{"formula": "Rh4CuAl5", "sg": "P4/mmm", "case": "+2.4% biaxial strain in the (001) plane", "xc": "PBEsol", "volume [Å³ per atom]": 13.4}
{"formula": "Zn6CTeCl6", "sg": "P4/mmm", "xc": "LDA", "ΔEf [eV/atom]": -0.49}
{"formula": "Sr3Ag2Zn2Sb4", "sg": "P-3m1", "xc": "MACE-MPA-0 (machine-learned potential)", "remark": "without LO-TO splitting", "highest phonon wavenumber at q = 0 (without LO–TO splitting) [cm⁻¹]": 151}
{"formula": "Al2GaSe3", "sg": "C2/m", "xc": "HSE06+D3", "calculated minimum direct band gap [eV]": 2.553}
{"formula": "Y2SnTe4", "sg": "Cm", "xc": "r2SCAN", "me* [m_e]": 0.38}
{"formula": "L12 TiPd3", "sg": "Pm-3m", "xc": "LDA", "volume [Å³ per atom]": 14.1, "lab value": "volume 13.94 Å³/atom (diffraction)"}
{"formula": "SrAg2C2O6", "sg": "P-3", "xc": "rev-vdW-DF2", "ΔEf [eV/atom]": -1.49}
{"formula": "CePt2P2", "sg": "I4/mmm", "xc": "PBEsol", "density of states within about 0.2 eV of the Fermi energy [states/eV per atom]": 1.207}
{"formula": "Sr2CaPBi", "sg": "P4/mmm", "xc": "LDA", "stiffness matrix element C44 [GPa]": 18.21, "Poisson's ratio (Voigt–Reuss–Hill average)": 0.220, "aggregate compressional wave velocity VP [km/s]": 3.994, "transverse sound velocity vt of the polycrystalline aggregate [km/s]": 2.394, "Debye characteristic temperature from elastic data [K]": 244.3}
{"formula": "monoclinic zirconium dioxide", "sg": "P2_1/c", "xc": "PBEsol", "me* [m_e]": 1.41}
{"formula": "Ti2Rh8Zn3InGa2", "sg": "I4/mmm", "xc": "LDA", "density of states within about 0.4 eV of the Fermi energy [states/eV per atom]": 0.266}
{"formula": "Y4S3O4", "sg": "Amm2", "xc": "HSE06", "calculated energy band gap [eV]": 3.23}
{"formula": "Sn3Pb3S2Te4", "sg": "Pm", "case": "+0.5% uniaxial strain along [100]", "xc": "N12", "strain energy Es [meV/atom]": 0.070, "tension-positive uniaxial stress [GPa]": 0.166}
{"formula": "KCd2Mg2As3", "sg": "R-3m", "xc": "MACE-MPA-0 (machine-learned potential)", "remark": "without LO-TO splitting", "highest phonon wavenumber at q = 0 (without LO–TO splitting) [cm⁻¹]": 236}
{"formula": "arsenopyrite-type iridium pernitride", "xc": "r2SCAN", "volume [Å³ per atom]": 9.3}
{"formula": "NiRuGe2", "sg": "P2_1/m", "xc": "r2SCAN", "volume [Å³ per atom]": 13.7}
{"formula": "ZrTiPd2Cu2Al2", "sg": "P-4m2", "case": "+2.25% uniaxial strain along [001], other dimensions held", "xc": "r2SCAN-L", "density of states within about 0.2 eV of the Fermi energy [states/eV per atom]": 0.474, "strain energy Es [meV/atom]": 3.944, "tension-positive uniaxial stress [GPa]": 3.671}
{"formula": "C8H6CrSe4", "sg": "P-1", "xc": "rVV10", "calculated minimum direct band gap [eV]": 1.474}
{"formula": "Cd2Hg2STe3", "sg": "P3m1", "case": "+0.5% biaxial strain in the (0001) plane", "xc": "Stillinger-Weber (force field)", "strain energy Es [meV/atom]": 0.423, "average in-plane stress (tensile positive) [GPa]": 0.429}
{"formula": "V3GaC", "sg": "Cmcm", "case": "at 1.5 GPa", "xc": "PET-MAD-S 1.6 (machine-learned potential)", "volume [Å³ per atom]": 11.9}
{"formula": "MnBAsO", "sg": "Pmc21", "case": "at 6 GPa", "xc": "HSE12", "calculated energy band gap [eV]": 0.00}
{"formula": "yttrium disulfide (YS2)", "sg": "C2/m", "xc": "MACE-MPA-0 (machine-learned potential)", "B0 [GPa]": 69}
{"formula": "NbMnNiAl", "sg": "F-43m", "case": "on the lattice of NbMnIrAl", "xc": "HSE06", "calculated energy band gap [eV]": 0.00}
{"formula": "HfNb2N", "sg": "P4/nmm", "xc": "PET-OMAD-S (machine-learned potential)", "B0 [GPa]": 181}